According to DFT (PBE), the (100) face of CaNi2As2 (space group I4/mmm) (4.1 Å thick film) has a workfunction of 4.71 eV. According to DFT (PBEsol), NiCu2Au (space group P2/m) (remark: doubtful: the average over energy may be far from the value at the Fermi level itself, and can even change the other way) has a D(E) averaged from about 0.4 eV below to about 0.4 eV above EF of 0.596 states/eV per atom. At the DFT (PBEsol) level, RuCo2AgAl4 (space group R-3m) shows a D(E) averaged from about 0.4 eV below to about 0.4 eV above EF of 0.506 states/eV per atom, a spin polarisation in the vicinity of the Fermi level of -7.99 % and a maximum spin magnetic moment on a single atom of 0.472 Bohr magnetons. At the HSEsol level, the (010) face of AlGa3N4 (space group Cm) (7.9 Å thick film) shows an E_vac − E_CBM of 3.41 eV. At the WC level, fcc metallic silver shows a D(E) averaged from about 0.4 eV below to about 0.4 eV above EF of 0.287 states/eV per atom. According to PBE+D3(BJ), the point defect Va_S× in beta-disodium disulfide (32-atom supercell, Na-rich conditions) (remark: doubtful: it includes the strain energy of another functional's geometry) has an energy of formation of -0.86 eV. According to DFT (PBEsol), ScAlN2 (space group C2/m) (under +1% of biaxial strain in the (001) plane ({311} on the underlying cubic axes)) has a unit-cell parameter a of 10.13 Å, a unit cell dimension b of 3.055 Å and a unit cell dimension c of 5.239 Å. According to DFT (PBE), the (010) face of SnGe2Te3 (space group Cm) (6.4 Å thick film) has a VBM depth below vacuum of 4.68 eV. According to PW91+U, the (100) face of KLaTi2O6 (space group I-42m) (10.9 Å thick film) (remark: doubtful: it includes the strain energy of another functional's geometry) has a surface energy per unit area of 0.98 J m-2. At the r2SCAN+rVV10 level, As substituting for Te (next to 3 W) in WMoS2Te2 (space group P3m1) (1 in 8) (remark: doubtful: it includes the strain energy of another functional's geometry) shows an energy of substitution of 0.36 eV. According to PBE+D3(BJ), a two-dimensional crystal of BiSbTe3 (space group C2/m) (2 ML) has a theoretical band-gap energy of 0.44 eV. According to DFT-LDA, Zn2CdS3 (space group Cmc21) has a formation energy referenced to the P63mc phases of ZnS and CdS of 5.536 meV per atom. In experiments on LiTaO3 (R3c), the volume is 10.57 Å³/atom (293 K, diffraction). According to SevenNet-0 (machine-learned potential), lithium metatantalate (space group C2/m) has a volume of 12.3 A^3/atom. At the PET-OMAD-S (machine-learned potential) level, the point defect Li_i× in SiGe (space group Imm2) (+1.2% biaxial (110) strain, 32-atom supercell, Si-rich conditions) shows an energy of formation of -0.05 eV. At the PBE+D3 level, a two-dimensional crystal of indium(II) telluride (space group P-6m2) (2 ML) (remark: doubtful) shows a VBM depth below vacuum of 5.04 eV. As measured, AlSb (zincblende, F-43m) has an electron affinity of 3.64 eV (298 K). According to r2SCAN meta-GGA, the (11-20) face of wurtzite aluminium antimonide (space group P6_3mc) (13.0 Å thick film) has an E_vac − E_CBM of 3.81 eV.